First-principles data

## NaTaN2 in R-3m
r2SCAN results
volume: 11.9 Å³/atom

## NiCu4 in R-3m
PBEsol results
volume: 11.1 Å³/atom

## GaAlP2 in P3m1
PET-OMAD-S+D3(BJ) (machine-learned potential) results
volume: 19.8 Å³/atom

## Cs2Ni3Se4 in Fmmm
PET-OMat-S (machine-learned potential) results
volume: 28.1 Å³/atom

## tetragonal scheelite BiVO4 in I41/a
PET-MAD-S 1.6 (machine-learned potential) results
volume: 12.7 Å³/atom
measured: BiVO4 (Pbcn): volume 13.51 Å³/atom (diffraction)

## SiGe9 in Cm
PBEsol results
volume: 22.5 Å³/atom

## TiNbO4 in Cmmm
r2SCAN results
volume: 11.1 Å³/atom

## ThOSe in P4/nmm
SevenNet-0 (machine-learned potential) results
volume: 19.4 Å³/atom
measured: volume 18.88 Å³/atom (100 K, diffraction)

## cubic perovskite BaTiO3
PBE results
volume: 13.0 Å³/atom
measured: volume 13.61 Å³/atom (diffraction)

## AlGaPSb in Pm
PET-OMat-S (machine-learned potential) results
volume: 25.3 Å³/atom

## AlInGaPSb2 in C2221
LDA results
volume: 26.8 Å³/atom

## D019 Mg0.25Cd0.75
PET-OMat-S (machine-learned potential) results
volume: 22.0 Å³/atom
measured: volume 21.22 Å³/atom (diffraction)